According to GGA-PBEsol, Al2PAs in R3m (+2.25% biaxial strain in the (11-20) plane) has a mean atomic volume of 22.3 Å^3/atom.
According to GGA-PBE, monoclinic Au2 Bi1 S4 Sb1 in Cc, monoclinic (+0.5% strain applied along the [001] axis) has a distance from Bi to its farthest first-shell neighbor of 2.908 Å and a mean transverse normal strain of -0.124 %.
Measurements on Ni1 Ti1 (Pm-3m) find a formation enthalpy of -62.19 kJ/mol (solution calorimetry in liquid Al). At the GGA-PBEsol level, tetragonal Ni1 Ti1 in I4/mmm, tetragonal shows a ΔE_f of -0.38 eV/atom.
According to PBE+D3(BJ), rhombohedral ordered In0.5Ga0.5P0.5Sb0.5 in R3m, rhombohedral has a ΔE_f of -0.05 eV/atom.